Simulation summary

Within r2SCAN with the gap of G0W0 from r2SCAN, with independent particles, rhombohedral MgPdF6 (R-3) (gap: G0W0, wavelength: 193, period: 100, width: 30, height: 150) is found to have a film's refractive index n at 193 nm of 1.80 and a film's extinction coefficient k at 193 nm of 0.22.
Within ensemble Monte Carlo (on r2SCAN's valleys corrected by HSE06), CuPt-ordered In0.5Ga0.5P (R3m) (bands: hse06, direction: fastest, kelvin: 300, field: 20, length: 50) is found to have a mean velocity of electrons over their first 50 nm at 20 kV/cm of 1.90 10⁷ cm/s and an electron mobility along the field by Monte Carlo of 3800 cm²/(V s).
the (3-1-24) rhombohedral Te3Se3 surface (R-3) was studied in r2SCAN+rVV10, where its surface energy equals 0.23 J/m².
Within HSE06, tetragonal PtSnO4 (I41md) is found to have a theoretical band gap of 2.62 eV.
Within r2SCAN+rVV10, rhombohedral SrCaCuSi (R3m) is found to have a shear modulus of 15 GPa and a Young's modulus of 38 GPa.
trigonal Ba10Ru6O31 (P31m) was studied in r2SCAN (remark: the magnetic order is undecided), where its net moment equals 0.13 μB per atom.
Within r2SCAN+rVV10, orthorhombic PdTe4 (Pmna) is found to have a spin polarisation of the current, negative for the minority spin of 0.00 %, a root-mean-square Fermi velocity of 5.14 10⁵ m/s, a lowest plasma frequency of any direction of 2.36 eV, a resistivity times mean free path of 29.8 10⁻¹⁶ Ω m², a resistivity times mean free path, along the best axis of 24.3 10⁻¹⁶ Ω m² and a resistivity times mean free path, along the worst axis of 49.5 10⁻¹⁶ Ω m².
Within Meep, on r2SCAN, tetragonal TlBa2PbTi2Nb2O12 (P-4m2) is found to have a wire-grid extinction ratio at 248 nm of 47.0 dB and a wire-grid transmittance at 248 nm of 41 %.
CuMg4O5 (C2) was studied in r2SCAN+U, where its energy of formation equals -2.58 eV per atom.
AgZn2Al (R3m) was studied in r2SCAN, where its energy of formation equals 0.01 eV per atom.
monoclinic Tb11CdAuGe8Si3O42 (C2/m) was studied in r2SCAN, where its energy of formation equals -2.78 eV per atom.
rhombohedral Sn2S3 (ditin trisulfide) (R-3m) was studied in vdW-DF-cx, where its theoretical band gap equals 0.00 eV. Experimentally, Sn2S3 (Pnma) has a band gap of 1.14 eV (powder, optical measurement).
Within HSE06, hexagonal ordered W0.75Mo0.25S2 (P-6m2) is found to have a theoretical least direct gap of 1.87 eV. Experiment gives W0.75Mo0.25S2 (alloy, P63/mmc) a band gap of 2.27 eV (1 layer, 300 K, scanning tunnelling spectroscopy).
the (112) tetragonal InSn surface (P4/mmm) was studied in r2SCAN+rVV10, where its work function equals 4.09 eV.
Within r2SCAN, monoclinic NaB5C10N5 (Cm) is found to have a volume of 9.8 Å³ per atom.
Sc4ON3 (Pm-3m) was studied in r2SCAN, where its phonon-limited resistivity at 300 K along the best direction in r2SCAN equals 12.09 μΩ cm, its ratio of the highest to the lowest resistivity by direction in r2SCAN equals 1.00, its phonon-limited resistivity at 77 K by Ziman's formula in r2SCAN equals 0.29 μΩ cm, its rise of the phonon-limited resistivity with temperature at 300 K in r2SCAN equals 0.530 % per K, its Drude lifetime of the electrons at 300 K in r2SCAN equals 19.6 fs and its plasma energy in r2SCAN equals 4.54 eV.
Within r2SCAN+U, monoclinic Ba3WO6 (tribarium tungstate) (P21/c) is found to have a density of 7.04 g/cm³ and an energy above competing phases of -27 meV/atom.
CrF2 (P42/mnm) was studied in r2SCAN+U, where its bulk modulus equals 51 GPa.
Within r2SCAN, trigonal LiSrAsO4 (P31c) is found to have a net moment of 0.00 μB per atom.
Within r2SCAN, YZnGa2 (Cmcm) is found to have a resistivity times mean free path of 18.4 10⁻¹⁶ Ω m², a resistivity times mean free path, along the best axis of 15.5 10⁻¹⁶ Ω m², a resistivity times mean free path, along the worst axis of 28.9 10⁻¹⁶ Ω m² and a spin polarisation of the current, negative for the minority spin of 0.00 %.
Within HSE06, α-sodium vanadium trioxide is found to have a theoretical least direct gap of 4.88 eV. In experiments on NaVO3 (C2/c), the band gap is 3.1 eV (powder, 295 K, diffuse reflectance).
Within r2SCAN+rVV10, cubic Cs2Si2Te2S3 (P213) is found to have an energy of formation of -0.93 eV per atom.
Within r2SCAN, hexagonal CsHf3Bi4Sb (P6/mmm) is found to have an energy of formation of -0.39 eV per atom.
Within r2SCAN, triclinic PdIn2GeS4 (P1) is found to have a density of 5.09 g/cm³, an energy above competing phases of 91 meV/atom and a cohesive energy of 3.65 eV/atom.
Within r2SCAN, rhombohedral ScHfN2 (R-3m) is found to have a volume of 11.4 Å³ per atom.
tetragonal Ti4Re3 (I4/mmm) was studied in PBEsol, where its energy of formation equals -0.34 eV per atom.
Li3PS4 (Pna21) (gap: HSE06, wavelength: 193, period: 100, width: 30, height: 150) was studied in Meep, on r2SCAN with the gap of HSE06, where its wire-grid extinction ratio at 193 nm equals 30.0 dB and its wire-grid transmittance at 193 nm equals 28 %.
Within r2SCAN, Li2Cu4TiWTe8 (I-4m2) (carriers: holes, per-atom: 0.1) is found to have a superconducting temperature with 0.1 holes per atom in r2SCAN of 3.1 K, a superconducting temperature by anisotropic theory with 0.1 holes per atom in r2SCAN of 3.0 K, an electron-phonon coupling λ with 0.1 holes per atom in r2SCAN of 0.82 and a logarithmic mean energy of the phonons that couple with 0.1 holes per atom in r2SCAN of 5.9 meV.
monoclinic ordered In0.2Ga0.8N (P21) was studied in HSE06, where its theoretical band gap equals 2.55 eV. Measurements on In0.2Ga0.8N (alloy, P63mc) find a band gap of 2.66 eV (film, 45 nm, band-edge photoluminescence peak).
rhombohedral BiSnSe2 (R-3m) was studied in r2SCAN+rVV10, from the Fermi surface, where its mean plasma frequency equals 6.11 eV.
orthorhombic HfSnO4 (P21212) was studied in HSE06, where its theoretical band gap equals 4.86 eV.
Within MPB, on r2SCAN with the gap of HSE06, tetragonal Bi4Au2O9 (P-421c) is found to have a least pitch of two waveguides at 633 nm of 656 nm.